Calculated properties

compound  symmetry  system  functional  remark  result  experiment
VPtSe2Te2  #10  -  PBE+D3(BJ)  -  total magnetic moment per atom 0.25 μ_B/atom  -
BaSrHf2O6  Fm-3m  -  MACE-MPA-0+D3(BJ) (machine-learned potential)  -  lowest Γ-point phonon frequency excluding acoustic modes (imaginary reported as negative) -126.6 cm-1  -
Fe2Co3Pt3  Fmmm  -  GGA-PBEsol  -  total magnetic moment per atom 1.48 μ_B/atom  -
ordered WSe1.5S0.5  -  2D sheet, biaxially strained in plane by -2%  Stillinger-Weber (force field)  -  E_strain 12.16 meV per atom; average in-plane stress σ2D (+ tensile, − compressive) -3.326 N/m  -
ZnTeO4  #62  -  GGA-PBE  -  average volume per atom 14.1 A^3/atom  -
B1 magnesium telluride  -  +2% [111] uniaxial strain  GW (G₀W₀@PBEsol)  -  theoretical band-gap energy 1.10 eV  unstrained MgTe (phase not stated): band gap = 3.49 eV
MnS (manganous sulfide)  #36  -  MACE-MPA-0 (machine-learned potential)  doubtful  average volume per atom 23.0 A^3/atom  MnS (F-43m): volume = 21.95 Å³/atom (diffraction)
Heusler MnNi2Sn  #225  -  MACE-MPA-0 (machine-learned potential)  -  E_form -0.19 eV per atom  formation enthalpy = -119 kJ/mol (give or take 0.03, by high-temperature direct reaction calorimetry)